CuNi2Sr2 [Immm, no. 71] was studied in PBEsol, where its calculated band-gap energy equals 0.00 eV.
Within RPA@r²SCAN, MgNb2O6 [C2/m] (remark: doubtful: it includes the strain energy of another functional's geometry) is found to have an enthalpy of formation of -2.83 eV/atom. Measurements on MgNb2O6 (Pbcn) find a formation enthalpy of -2576 kJ/mol, or -2.966 eV/atom (powder, DSC heat of reaction of MgO with Nb2O5).
YSc2AlN4 [R-3m] (+1.6% biaxial strain in the (10-10) plane, other dimensions held) was studied in TASK, where its calculated smallest direct gap equals 2.132 eV.
Within EAM (force field), Al8NiZr2 [P4/mmm, no. 123] is found to have an elastic stiffness constant C44 of 14.12 GPa, an isotropic Poisson ratio (VRH) of 0.421, a longitudinal sound velocity vl (polycrystalline) of 4.342 km s⁻¹, a transverse wave speed cT in a polycrystalline solid of 1.603 km s⁻¹ and a Debye temperature (elastic) of 206.0 K.
BiCa [P6_3/mmc, no. 194] (-0.8% biaxial strain in the (0001) plane) was studied in r²SCAN+SOC, where its calculated band-gap energy equals 0.00 eV.
La2Ni2GeAs [P-6m2] was studied in HSE06 (remark: without LO-TO splitting), where its highest Γ-point phonon frequency equals 223 1/cm.
Sn2Te6Ti [C2/m, no. 12] was studied in rev-vdW-DF2, where its lowest zone-centre optic mode frequency (negative when imaginary) equals 23.22 1/cm.
Ga2InN6Sc3 [Pmmm, no. 47] was studied in HSE06, where its calculated band-gap energy equals 1.32 eV.
Within r2SCAN, CNNbZr [R3m, no. 160] is found to have an electronic density of states near the Fermi level (within about 0.2 eV) of 0.328 states/eV per atom and an average Fermi velocity of 6.722 10⁵ m/s.
Within PBEsol+DMFT, CHf2N3Ti2 [P-3m1, no. 164] (on the lattice of Hf2Zr2CN3) is found to have a largest long-lived d-shell local moment in the paramagnetic state of 0.084 Bohr magnetons, a max. instantaneous d moment of 1.405 Bohr magnetons and an effective mass enhancement of 1.118.
Within PBEsol, Co2HfGa [P4/mmm] (+3% biaxial strain in the (001) plane, other dimensions held) (remark: without LO-TO splitting) is found to have a highest Γ-point phonon frequency of 203 1/cm.
Within SevenNet-0 (machine-learned potential), BaGa3Rh2 [P6/mmm, no. 191] is found to have an elastic stiffness constant C44 of 33.91 GPa, an isotropic Poisson ratio (VRH) of 0.386, a longitudinal sound velocity vl (polycrystalline) of 3.862 km s⁻¹, a transverse wave speed cT in a polycrystalline solid of 1.667 km s⁻¹ and a Debye temperature (elastic) of 207.3 K.
Sr2TeI2 [P-3m1] was studied in PET-MAD-S 1.6+D3(BJ) (machine-learned potential) (remark: without LO-TO splitting), where its highest Γ-point phonon frequency equals 155 1/cm.
Within PET-OMat-S (machine-learned potential), BaTa2P2 [I4/mmm] is found to have an incompressibility of 79 GPa.
Al2CuNiPt2Ti2 [P-4m2, no. 115] (at 2.5 GPa) was studied in PBEsol, where its cell volume per atom equals 13.8 Å³/atom.
Within PBEsol, Pd2Sc [Fddd, no. 70] is found to have a cell volume per atom of 16.2 Å³/atom.